DFT results

PET-OMAD-S (machine-learned potential) gives SiO2 in Pna21 an average volume per atom of 15.2 Å3/atom. In experiments on SiO2 (P3121), the volume is 12.58 Å³/atom (diffraction).
DFT (PBEsol) gives ordered CdSiP₀.₅Sb₁.₅ in C2, No. 5 an average volume per atom of 27.2 Å3/atom.